| Formula | Symmetry | System | experimental value | Functional | Remark | Result |
|---|---|---|---|---|---|---|
| Cd3SeTe2 | Imm2 | - | - | PET-MAD-S 1.6 (machine-learned potential) | without LO-TO splitting | highest-frequency Γ mode without LO–TO splitting 172 cm⁻¹ |
| monoclinic ordered Cd$_{0.8}$Hg$_{0.2}$S$_{0.4}$Te$_{0.6}$ | Cm | +2% biaxial strain in the (100) plane | - | DFT-PBE | - | lattice parameter along the a axis 14.89 Å; b 4.593 Å; cell length c 11.22 Å; mass per unit volume 5.584 g/cm³; avg. NN distance r$_{NN}$ 2.675 Å; smallest first-neighbour distance of mercury 2.701 Å |
| rhombohedral ordered In$_{0.5}$Al$_{1.5}$O$_3$ | R3 | -0.75% biaxial strain in the (10-10) plane | - | PET-MAD-S 1.6+D3(BJ) (machine-learned potential) | - | E$_{strained}$ − E$_{unstrained}$ 1.403 meV/atom; average in-plane stress (σ$_{xx}$ + σ$_{yy}$)/2 (tensile > 0) -3.244 GPa |
| orthorhombic KNa$_2$Cl$_3$ | Immm | - | - | AM05 | - | calculated VBM–CBM gap 5.0 eV |
| hexagonal ordered In$_{0.5}$Ga$_{0.5}$S | P$\bar{6}$m2 | - | - | GW (G0W0 from PBE) | - | calculated min. direct gap 1.939 eV |
| hexagonal La$_2$LuAlO$_6$ | P$\bar{6}$m2 | - | - | AM05 | - | orientationally averaged effective hole mass (harmonic average) 2.165 m₀ |
| Ni | - | - | volume = 10.94 Å³/atom (diffraction) | MACE-MPA-0 (machine-learned potential) | - | mean atomic volume 11 Å³/atom |
| KEuHfCrO6 | F-43m | - | - | DFT-PBEsol | doubtful | density of states within about 0.2 eV of the Fermi energy 0.691 states/eV per atom; spin polarisation of the electronic states near the Fermi level 100 % |
| GaAl3N4 | P3m1 | -1.5% biaxial strain in the (0001) plane | - | DFT-PBEsol | - | lowest zone-centre optic mode frequency (negative when imaginary) 127.0 cm⁻¹; mean electronic dielectric constant ε$_∞$ 4.797 |
| hcp Re | P6$_3$/mmc | - | - | LDA+SOC | - | density of states within about 0.2 eV of the Fermi energy 0.783 states/eV per atom; average Fermi velocity 5.135 10⁵ m/s |
| monoclinic ordered CdBiS$_2$I$_{0.5}$Br$_{0.5}$ | Cm | +3.6% biaxial strain in the (001) plane | - | GLLB-SC | - | CBM effective mass 0.38 m₀ |
| Li3Au | Fm-3m | - | - | MACE-MPA-0 (machine-learned potential) | - | K$_0$ 34 GPa |
| orthorhombic Ag$_3$CuIn$_8$ | C222 | - | - | LAK | - | density of states within about 0.4 eV of the Fermi energy 0.336 states/eV per atom |
| trigonal Cr$_5$FeSe$_3$Te$_3$ | P3m1 | - | - | DFT-PBEsol | - | density of states within about 0.4 eV of the Fermi energy 0.742 states/eV per atom; spin polarisation of the electronic states near the Fermi level 21.72 %; largest on-site spin moment 3.214 μB |
| tetragonal ordered Sc$_{0.8}$In$_{0.2}$N | I4/mmm | -0.75% biaxial strain in the (001) plane | - | DFT-PBE | doubtful: the gap is so narrow that the bands may be inverted | CBM effective mass 0.23 m₀ |
| CuZr | Pm-3m | +3% biaxial strain in the (111) plane | - | DFT-PBE | - | calculated VBM–CBM gap 0.0 eV |